Calculated properties

Task: estimate the MACE-MPA-0 (machine-learned potential) result for orthorhombic Cu₂AlSb (Pmn2₁, no. 31).
Answer: volume 17.1 Å³/atom

Q: What does DFT (PBE) give for In4PAs3 (I-42m)?
A: The formation energy is -0.24 eV/atom.

Task: estimate the PET-MAD-S 1.6+D3(BJ) (machine-learned potential) result for hexagonal bismuth telluride chloride (BiTeCl) (P6₃mc, no. 186).
Answer: lowest optical phonon at the zone centre (negative if imaginary) 20.25 cm⁻¹

Task: estimate the DFT (PBEsol) result for perovskite potassium tantalum oxide (-2% equibiaxial strain in (001)).
Answer: energy relative to the unstrained cell 17.13 meV/atom and mean in-plane stress, positive in tension -11.36 GPa

Task: estimate the DFT (PBE) result for trigonal ordered Ta₀.₅Nb₀.₅C (P3̄m1, no. 164).
Answer: lattice constant a 3.135 Å, lattice constant c 5.555 Å, density 10.46 g/cm³ and mean distance to the nearest neighbour 2.275 Å

Task: estimate the MACE-MPA-0 (machine-learned potential) result for rosiaite-type lead metaantimonate.
Answer: volume 15.3 Å³/atom
When it is measured, the volume is 14.49 Å³/atom (diffraction).

Task: estimate the DFT (PBEsol) result for one-dimensional long-period superstructure PdCu₃ (P4/mmm, no. 123) (at 4.5 GPa).
Answer: change in volume -2.365 %

Task: estimate the DFT (PBE) result for orthorhombic strontium carbonate (SrCO₃) (Pnma, no. 62).
Answer: volume 14.9 Å³/atom
In the lab, it shows a volume of 12.84 Å³/atom (diffraction).

Q: What does DFT (PBE) give for Zr3Te2S (R32) (+1.6% biaxial strain in the (0001) plane, other dimensions held)?
A: The energy relative to the unstrained cell is 6.508 meV/atom and the mean in-plane stress, positive in tension is 3.178 GPa.

Task: estimate the Stillinger-Weber (force field) result for trigonal Hg₃S₂Te (P3m1, no. 156) (remark: without LO-TO splitting).
Answer: highest zone-center phonon 338 cm-1

Q: What does DFT (PBEsol) give for trigonal ordered Cd₀.₃₇₅Zn₀.₆₂₅S (P3m1, no. 156)?
A: The hole mass (harmonic mean over directions) is 0.542 m_e.

Task: estimate the SevenNet-0 (machine-learned potential) result for orthorhombic MnFe₃ (Cmmm, no. 65) (remark: without LO-TO splitting).
Answer: highest zone-center phonon 239 cm-1

Task: estimate the DFT (PBE) result for CdZn2S3 (Imm2) (+1% biaxial strain in the (100) plane).
Answer: longest distance from S to its first shell of neighbours 2.577 Å and strain normal to the (100) plane -0.768 %

Q: What does RPBE+D3 give for tetragonal tin tetrafluoride (SnF₄) (I4/mmm, no. 139) (at 2 GPa) (remark: doubtful)?
A: The hole mass (harmonic mean over directions) is 3.091 m_e.

Task: estimate the rev-vdW-DF2 result for monoclinic ordered GeSe₀.₇₅Te₀.₂₅ (Pm, no. 6) (-2% equibiaxial strain in (001)).
Answer: energy relative to the unstrained cell 6.445 meV/atom and mean in-plane stress, positive in tension -2.101 GPa

Task: estimate the DFT (PBE) result for rhombohedral ordered Sn₀.₅Ge₀.₅S (R3̄m, no. 166).
Answer: lowest optical phonon at the zone centre (negative if imaginary) -90.72 cm⁻¹

Task: estimate the SevenNet-0 (machine-learned potential) result for Hf3ZrS8 (P-4m2).
Answer: formation energy -1.39 eV/atom

Q: What does MACE-MPA-0 (machine-learned potential) give for orthorhombic CoFe₃B₂ (Fmm2, no. 42)?
A: The volume is 8.9 Å³/atom.

Task: estimate the GW (G0W0 from PBE) result for InGaAlP3 (P3m1).
Answer: calculated band gap 1.81 eV

Q: What does r2SCAN+rVV10 give for tetragonal barium monoxide (BaO) (P4/nmm, no. 129) (keeping the PbO lattice)?
A: The calculated smallest direct gap is 3.195 eV.
When unstrained BaO (NaCl type, Fm-3m) is measured, the smallest direct gap is 3.98 eV (single crystal, 2 K, direct gap at X point).

Q: What does DFT (PBEsol) give for 4H-germanium carbide (-1% equibiaxial strain in (0001))?
A: The volume is 11.7 Å³/atom.

Task: estimate the PBE+D3(BJ) result for trigonal ordered Cd₀.₅Zn₀.₅O (P3m1, no. 156) (remark: without LO-TO splitting).
Answer: highest zone-center phonon 529 cm-1

Task: estimate the r2SCAN meta-GGA result for rhombohedral ordered Zr₀.₈Hf₀.₂O₂ (R3̄m, no. 166).
Answer: electron effective mass 0.91 m_e

Task: estimate the r2SCAN meta-GGA result for Pb2HfNbO6 (P4/mmm) (P4/mmm order with 33% unlike pairs) (remark: doubtful).
Answer: energy relative to the Fm-3m order -9.243 meV/atom

Q: What does DFT (PBE) give for monoclinic PdNi₃Ge₄ (Pm, no. 6) (uniaxially strained by -2.4% along [100])?
A: The lattice constant a is 5.374 Å, the lattice constant b is 3.560 Å, the lattice constant c is 6.016 Å, the density is 8.266 g/cm³, the mean distance to the nearest neighbour is 2.390 Å and the shortest distance from Ni to its first shell of neighbours is 2.326 Å.

Q: What does PET-OMat-S (machine-learned potential) give for tetragonal ZrNbCN (P4/mmm, no. 123) ((001)-plane biaxial strain: +3.6%, cell clamped out of plane)?
A: The lowest optical phonon at the zone centre (negative if imaginary) is 175.5 cm⁻¹.

Task: estimate the rev-vdW-DF2 result for trigonal TaNbS₂Te₂ (P3m1, no. 156).
Answer: volume 23.2 Å³/atom

Task: estimate the rigid-ion Morse (force field) result for tetragonal Nd₂NiO₄ (I4/mmm, no. 139) (-1% equibiaxial strain in (110)).
Answer: energy relative to the unstrained cell 2.395 meV/atom and mean in-plane stress, positive in tension -2.782 GPa

Task: estimate the PET-MAD-S 1.6 (machine-learned potential) result for Si3C2Ge (P3m1).
Answer: volume 13.1 Å³/atom

Task: estimate the rigid-ion Morse (force field) result for monoclinic ordered Ge₀.₅Sn₀.₅O₂ (P2₁/c, no. 14) (+0.8% equibiaxial strain in (001)).
Answer: lowest optical phonon at the zone centre (negative if imaginary) 154.4 cm⁻¹

Q: What does DFT (PBEsol) give for monoclinic Ga₃V₃N₈ (Pm, no. 6) (uniaxially strained by -1.5% along [001])?
A: The energy relative to the unstrained cell is 0.778 meV/atom and the uniaxial stress, positive in tension is -1.153 GPa.

Q: What does DFT (PBEsol) give for 2H-copper(I) aluminate (P6₃/mmc, no. 194)?
A: The volume is 9.9 Å³/atom.
When it is measured, the volume is 9.99 Å³/atom (diffraction).